Computed values

Task: estimate the rev-vdW-DF2 result for Ca4ZnCdAs4 [Cm, no. 8].
Answer: mean atomic volume 24.5 Å³/atom

Q: What does PET-OMat-S (machine-learned potential) give for MnP-type ZrTe [Pnma, no. 62]?
A: The mean atomic volume is 24.7 Å³/atom.
When it is measured, the volume is 24.20 Å³/atom (293 K, diffraction).